r2SCAN meta-GGA predicts that HgCd₂BeMg₂Te₆ in #6 has an a of 7.799 Å, a b lattice parameter of 4.501 Å, a c-axis lattice parameter of 11.09 Å, a volumetric mass density of 5.327 g/cm3, a nearest-neighbor distance averaged over all atoms of 2.689 Å and a β (conventional cell) of 90.08 °.
r2SCAN+D3(BJ) predicts that Au₂TeBr₆ in #148 has a cell volume per atom of 29.3 Å3/atom.
PET-OMat-S (machine-learned potential) predicts that RuTaLiSi in #216 has a longitudinal sound velocity v_l (polycrystalline) of 5.783 km/s, a polycrystalline shear wave velocity of 3.250 km/s and a Debye temperature Θ_D from the average sound velocity of 449.1 K.
MACE-MPA-0+D3(BJ) (machine-learned potential) predicts that ScBr₂I in #12 has a G_VRH of 7.40 GPa, an aggregate Young's modulus Y (VRH) of 18.53 GPa and a Poisson's ratio (Hill) of 0.252.
In experiments on Al2MgO4 (Fd-3m), the volume is 9.42 Å³/atom (diffraction). MACE-MPA-0 (machine-learned potential) predicts that Al₂MgO₄ in #64 has a cell volume per atom of 10.7 Å3/atom.
GGA-PBEsol gives PdCo₂Fe₅ in #160 a cell volume per atom of 11.6 Å3/atom.
GGA-PBEsol gives Al₄MgLa in #216 a volumetric mass density of 3.658 g/cm3, a nearest-neighbor distance averaged over all atoms of 2.948 Å, an a of 7.896 Å and a ⟨d⟩ from the La site to its 16 NNs of 3.309 Å.
r2SCAN meta-GGA gives NiRhRu₄ in #156 an a of 2.683 Å, a c-axis lattice parameter of 12.63 Å, a volumetric mass density of 11.94 g/cm3, a nearest-neighbor distance averaged over all atoms of 2.586 Å, a shortest Rh–neighbor distance in the first coordination shell of 2.645 Å and a maximum distance from Rh to its first-shell neighbors of 2.698 Å.
GGA-PBEsol predicts that Al₂GaB₂Sb₅ in #160 has a cell volume per atom of 24.4 Å3/atom.
GGA-PBEsol predicts that YGaCl6 in R-3 has a cell volume per atom of 23.8 Å3/atom.
r2SCAN meta-GGA predicts that Ta₇Ge in #200 has a cell volume per atom of 17.8 Å3/atom.
GGA-PBEsol gives Co₂Ni in #227 a ΔE_f of 0.25 eV per atom.
PET-OMat-S (machine-learned potential) gives SnSi2 in Imma a ΔE_f of 0.33 eV per atom.
PET-MAD-S 1.6 (machine-learned potential) predicts that Ag4Sn in C2/m (remark: doubtful) has a compression modulus of 76 GPa.
r2SCAN meta-GGA predicts that Al₄Ga₃P₆Sb in #160 has a cell volume per atom of 21.5 Å3/atom.
HSE06 hybrid DFT predicts that Sn₈Fe in #189 has an electronic density of states near the Fermi level (within about 0.2 eV) of 0.506 states/eV per atom.
r2SCAN+D3(BJ) predicts that CdI2-type SnSe₂ has a compression modulus of 32 GPa.
GGA-PBEsol gives Sn₅Al₆ in #167 a lowest zone-center optical phonon frequency (negative if imaginary) of 12.42 cm^-1.
Experimentally, HgNa4P2 (R-3m) has a = 5.008 Å (single crystal, single-crystal X-ray diffraction). GGA-PBEsol predicts that HgNa₄P₂ in #166 has an a of 4.970 Å, a c-axis lattice parameter of 25.39 Å, a volumetric mass density of 3.251 g/cm3, a nearest-neighbor distance averaged over all atoms of 2.684 Å, a shortest Hg–neighbor distance in the first coordination shell of 2.384 Å and a maximum distance from Hg to its first-shell neighbors of 2.384 Å.
WC predicts that wurtzite InSb in #186 (under 1 GPa) has a H − H_B1 of -15.19 meV per atom.
Measurements on unstrained MoN (hexagonal, ordered, P63mc) find a band gap of 0 eV (a metal, no gap). r2SCAN meta-GGA predicts that NiAs-type MoN in P63/mmc (+5.4% shear strain between [11-20] and [1-100]) has a calculated band-gap energy of 0.00 eV.
In experiments on unstrained Co2Np (Fd-3m), the ordered moment is 0.5 μB (powder, for Np, 5 K, polarized neutron diffraction at 60 kOe). r2SCAN meta-GGA predicts that Co₂Np in #227 (+2.25% (001) biaxial strain) has an electronic density of states near the Fermi level (within about 0.2 eV) of 1.634 states/eV per atom, a spin polarisation in the vicinity of the Fermi level of 63.39 % and a largest atomic spin magnetic moment of 3.610 Bohr magnetons.
r2SCAN meta-GGA predicts that Sc2Hg3Sb4 in P-43m (+1.2% uniaxial strain along [110]) has a cell volume per atom of 32.0 Å3/atom.
GW (G₀W₀@r2SCAN) gives C₈H₂₀AsLiO₄ in #15 a calculated band-gap energy of 2.62 eV.
OFR2 gives Al₂Co₄TiTa in #123 a magnetic moment per atom of 0.38 Bohr magnetons per atom.
PET-MAD-S 1.6+D3(BJ) (machine-learned potential) predicts that BaNaTeF in #129 has a ΔE_f of -2.59 eV per atom.
vdW-DF2 predicts that NiZn₂Ag₃Na₃O₆ in #157 has a spin polarisation in the vicinity of the Fermi level of -41.29 % and a largest atomic spin magnetic moment of 1.718 Bohr magnetons.
DFT-LDA predicts that β-Ga₂O₃ in #12 has an energy relative to the R-3c phase of 3.56 meV per atom.
GGA-PBEsol predicts that NiMnZr₆ in #139 has a ΔE_f of -0.11 eV per atom.
r2SCAN meta-GGA predicts that Hf₂MgO₅ in #63 has a calculated lowest direct band-gap energy E_dir of 5.512 eV.
SevenNet-0 (machine-learned potential) gives Nb2ReS4Se2 in P3m1 (remark: doubtful: it includes the strain energy of another functional's geometry) a ΔE_f of -0.72 eV per atom.
r2SCAN+D3(BJ) gives α-tetrathiafulvalene (C6H4S4) in P21/c (at 1 GPa) (remark: doubtful) an average electron effective mass of 1.21 m_0.